First-principles data

vdW-DF run on Zn2PdAl (F-43m) finished: volume = 15.4 Å³/atom
r²SCAN run on ScHf3Al12 (#99) finished: volume = 17.0 Å³/atom
GGA-PBEsol run on InGa4P4Sb (R3m), -0.5% uniaxial strain along [0001] finished: volume = 22.7 Å³/atom
optB88-vdW run on CSnO4 (#5) finished: volume = 10.9 Å³/atom
CHGNet 0.3.0 (machine-learned potential) run on TaWTi2N4 (P3m1), +1.6% uniaxial strain along [0001] finished: volume = 10.3 Å³/atom
GGA-PBEsol run on Ag2CuSn (P3m1), at 20 GPa finished: volume = 15.2 Å³/atom
SevenNet-0 (machine-learned potential) run on lanthanum arsenide (#216) finished: volume = 39.0 Å³/atom [experiment: LaAs (Fm-3m): volume 28.72 Å³/atom (diffraction)]
LDA run on PdNi2Si3 (#99) finished: volume = 12.1 Å³/atom
PBE+U run on MnSeO3F (#14) finished: volume = 13.5 Å³/atom
SevenNet-l3i5 (machine-learned potential) run on AgTlTe2 (#119) finished: volume = 30.4 Å³/atom [experiment: volume 29.23 Å³/atom (diffraction)]
MACE-MPA-0+D3(BJ) (machine-learned potential) run on In2CrO6 (P-31m), +1.5% uniaxial strain along [0001] finished: volume = 11.9 Å³/atom
GGA-PBE run on willemite-II silicon nitride (#220) finished: volume = 9.8 Å³/atom [experiment: Si3N4 (P63/m): volume 10.39 Å³/atom (150 K, diffraction)]